DFT results

* Sc5InAlN7 (space group Cm), -1.6% biaxial strain in the (001) plane: r2SCAN electron effective mass 0.43 m_e
* VNiGe2Si2 (space group F222): PET-OMat-S (machine-learned potential) cell volume per atom 13.8 Å³ per atom
* rhombohedral GeSi3 (space group No. 160): GW (G0W0 from PBE) calculated direct gap E_g,dir 1.768 eV
* MnGa4 (space group Im-3m), +2.4% biaxial strain in the (001) plane: PBE cell volume per atom 18.3 Å³ per atom
* orthorhombic Pb2SSe (space group No. 25): PBEsol (remark: doubtful: the gap is so narrow that the bands may be crossed or inverted) calculated direct gap E_g,dir 0.043 eV; vs experiment: PbS0.5Se0.5 (alloy, Fm-3m): band gap = 0.33 eV (300 K)
* monoclinic hafnium oxide (space group No. 12), biaxially strained by -1.6% in the (100) plane: r2SCAN (remark: doubtful) direction-averaged hole mass m_h (harmonic mean) 3.500 m_e
* orthorhombic TiHfSrBaO6 (space group No. 47): SevenNet-0 (machine-learned potential) formation energy -3.27 eV per atom
* trigonal Zn3S2Te (space group No. 156), biaxially strained by -2% in the (0001) plane: PET-OMAD-S (machine-learned potential) cell volume per atom 21.4 Å³ per atom
* rhombohedral Mo2PSe2 (space group No. 166): PBE+D3(BJ) DOS within ~0.2 eV of E_F 0.816 states/eV per atom
* tetragonal K4OI2 (space group No. 139), biaxially strained by +2% in the (100) plane: revPBE+D3(BJ) calculated direct gap E_g,dir 1.366 eV
* orthorhombic Ta3HfO8 (space group No. 47), -4.5% strain applied along the [010] axis: PET-MAD-S 1.6 (machine-learned potential) strain energy 31.18 meV per atom, uniaxial stress (tension positive) -19.52 GPa
* orthorhombic Tl2Sc3Mg3 (space group No. 38): LDA DOS within ~0.2 eV of E_F 0.766 states/eV per atom
* rhombohedral CrTiC2 (space group No. 166), biaxially strained by +1.6% in the (0001) plane: PBEsol cell volume per atom 9.1 Å³ per atom
* cubic TiZrCaBaO6 (space group No. 216): HSE06 calculated E_gap 3.91 eV
* Bi2MnSe4, sheet: LDA calculated E_gap 0.45 eV
* tetragonal NbRb3S4 (space group No. 121): PBEsol formation energy -1.18 eV per atom
* orthorhombic InAgCoSb (space group No. 31): r2SCAN+rVV10 (remark: doubtful: it includes the strain energy of another functional's geometry) formation energy 0.15 eV per atom
* half-Heusler CoTiAs, at p = 5 GPa: PBE (remark: without LO-TO splitting) top zone-centre optical mode 294 cm⁻¹
* monoclinic titanium orthosilicate (space group No. 3): PBEsol (remark: doubtful) electron effective mass 5.19 m_e
* monoclinic VTaSe5 (space group No. 6): PBEsol a 6.814 Å, cell parameter along the b axis 3.857 Å, unit-cell parameter c 7.615 Å, density 5.440 g/cm3, average nearest-neighbor distance 2.392 Å, lattice angle β of the conventional cell 107.1 deg
* tetragonal In3P2As (space group No. 119), +1.6% (100) biaxial strain, out-of-plane dimension fixed: GFN1-xTB (tight binding) strain energy 5.867 meV per atom, half-trace of the in-plane stress tensor (compression negative) 2.104 GPa
* monoclinic TiW2HfSi4 (space group No. 6): r2SCAN a 6.106 Å, cell parameter along the b axis 4.009 Å, unit-cell parameter c 9.786 Å, density 9.794 g/cm3, average nearest-neighbor distance 2.514 Å, lattice angle β of the conventional cell 90.72 deg
* hexagonal tin carbide (space group No. 186): PET-MAD-S 1.6 (machine-learned potential) second-order elastic constant C44 72.69 GPa
* MgGePBi (space group R3m): vdW-DF-cx DOS within ~0.2 eV of E_F 0.378 states/eV per atom, average v_F 7.208 10⁵ m/s
* orthorhombic Sn2PO4Cl (space group No. 40), biaxially strained by +0.8% in the (001) plane: PBEsol (remark: doubtful) electron effective mass 0.57 m_e
* alpha-cristobalite silica (space group No. 92): HSEsol calculated direct gap E_g,dir 7.385 eV; vs experiment: SiO2 (P42/mnm): optical gap = 8.75 eV (single crystal, 290 K, optical absorption threshold)
* In2ClBr, sheet, in-plane ε_xx = ε_yy = +1%: r2SCAN average nearest-neighbor distance 2.859 Å, separation of the outermost nuclei along the surface normal 3.482 Å, minimum first-shell coordination distance d_min of Cl 2.819 Å, maximum first-shell Cl–neighbour separation r_max 3.253 Å
* MgZr2As3Cl (space group P4/mmm): MACE-MPA-0 (machine-learned potential) (remark: without LO-TO splitting) top zone-centre optical mode 226 cm⁻¹
* trigonal MnLi2O2 (space group No. 164): revTPSS net spin moment 1.00 Bohr magnetons per atom
* orthorhombic AgLiGeO3 (space group No. 25): PBE direction-averaged hole mass m_h (harmonic mean) 1.103 m_e
* orthorhombic Nd4PbSrO8 (space group No. 38), biaxially strained by +3% in the (010) plane: HSE06 largest local magnetic moment (spin contribution) 2.897 Bohr magnetons
* monoclinic Cd4SSeTe2 (space group No. 6): LDA DOS within ~0.2 eV of E_F 0.263 states/eV per atom